Computed values

orthorhombic Na₂AgSb (space group Cmcm, no. 63) by r2SCAN's bands with HSE06's correction to the gap (with spin-orbit coupling) → calculated band gap with spin-orbit coupling 1.02 eV
BeScBr (space group P-3m1) by r2SCAN+rVV10 → net magnetic moment 0.00 μB/atom
monoclinic LiSi₂As₃ (space group Cc, no. 9) by r2SCAN meta-GGA → formation energy -0.27 eV/atom
rhombohedral Al₃O₃N (space group R-3m, no. 166) by r2SCAN meta-GGA → net magnetic moment 0.00 μB/atom
trigonal KLa₂BiO₆ (space group P-3m1, no. 164) by r2SCAN meta-GGA → volume 15.9 Å³/atom
cubic K₂SiF₆ by HSE06 hybrid DFT → calculated band gap 9.73 eV; vs observed: optical gap 9.6 eV (powder, 7.3 K, exciton peak in synchrotron VUV luminescence excitation spectrum)
trigonal GaAlN₂ (space group P3m1, no. 156) by HSE06 hybrid DFT → calculated least direct gap 4.25 eV
YRh2Zn3 (space group P6/mmm) by r2SCAN meta-GGA → net magnetic moment 0.00 μB/atom
KBSe2 (space group Fddd), compare: mixture by LDA against the same mixture → energy in LDA above the mixture of its competing phases 40 meV per atom
orthorhombic PdGeS (space group Pca2₁, no. 29) by HSE06 hybrid DFT → calculated least direct gap 0.97 eV
tetragonal Na₂Sr₂Tl (space group I4/mmm, no. 139) by DFT (PBEsol) → volume 37.6 Å³/atom
orthorhombic Ba₃GeBr₂ (space group Immm, no. 71) by r2SCAN+rVV10 → density 4.64 g/cm³, energy above competing phases -12 meV/atom, cohesive energy 3.90 eV/atom
rhombohedral Ba₂B₃S₆Cl (space group R32, no. 155) by HSE06 hybrid DFT → calculated band gap 3.96 eV
cubic La₆ScTl (space group Fm-3m, no. 225) by r2SCAN meta-GGA → formation energy -0.12 eV/atom
monoclinic HgHCO₂ (space group C2/m, no. 12) by HSE06+D3 → net magnetic moment 0.00 μB/atom
tetragonal K₂NaBa₂Bi₃ (space group I-42m, no. 121) by r2SCAN+rVV10 → volume 40.9 Å³/atom
tetragonal CsBiTe₄ (space group P4/nbm, no. 125) by HSE06 hybrid DFT → calculated least direct gap 0.66 eV
cubic YMgOsH₆ (space group F-43m, no. 216) by r2SCAN meta-GGA → volume 9.2 Å³/atom
cubic ScRh₃C (space group Pm-3m, no. 221) by r2SCAN meta-GGA → formation energy -0.55 eV/atom
CdCN2 (space group R-3m) by r2SCAN+D4 → net magnetic moment 0.00 μB/atom
orthorhombic Rb₃AgO₂ (space group Ibam, no. 72) by r2SCAN meta-GGA → calculated least direct gap 1.89 eV
monoclinic Lu₂YS₄ (space group C2/m, no. 12), wavelength: 633, thickness: 10 by PBEsol, for the best-conducting or the mean polarisation → energy of the lowest plasmon for the best-conducting or the mean polarisation 1.56 eV
monoclinic TaO₂(OH) (space group Cc, no. 9) by r2SCAN+rVV10 → volume 10.0 Å³/atom
L12 MgAl₃ by isotropic Eliashberg theory in r2SCAN → superconducting temperature by isotropic Eliashberg theory in r2SCAN 0.4 K